Computed values

Calculations on the (100) surface of Mg7NiO8 in P4/mmm (ending in Mg4O4 over Mg3NiO4, from the bulk band edges) with HSE06 yield an ionisation energy of 5.7 eV.

Calculations on the (201) surface of SnI2 in C2/m (ending in I over I and Sn, from the bulk band edges) with r2SCAN+rVV10 yield an ionisation energy of 5.7 eV. Measurements on SnI2 (C2/m) find an ionisation energy of 5.64 eV (film, UPS).

With r2SCAN, we obtain for the (111) face of half-Heusler IrTiSb (Ti termination above Ir, from the bulk band edges) an ionisation energy of 4.0 eV.

Calculations on the (101) face of Zn2MoO7Te in P21, No. 4 (O termination above OTe, MoO, 2 O, ZnO2 and Zn, from the bulk band edges) with HSE06 yield an ionisation energy of 8.4 eV.

Calculations on the (111) face of SrC2-II in C2/c, No. 15 (C termination above Sr, from the bulk band edges) with HSE06 yield an ionisation energy of 6.1 eV.

Calculations on the (10-14) surface of Ca4MgSe5 in R-3m (ending in Se (out of CaSe) over Ca (out of CaSe), Se (out of CaSe), Ca (out of CaSe) and MgSe, from the bulk band edges) with HSE06 yield an ionisation energy of 6.2 eV.

With HSE06, we obtain for the (001) surface of C18H10Cl8CuF4N2S2 in P-1 (ending in H over H (out of CH), C (out of CuC2), C (out of CH), N, C, C (out of CCl) and H, from the bulk band edges) an ionisation energy of 6.6 eV.

Calculations on the (110) face of Ni2MgO4 in I41/a, No. 88 (half a plane of Mg termination above O, from the bulk band edges) with r2SCAN yield an ionisation energy of 5.1 eV.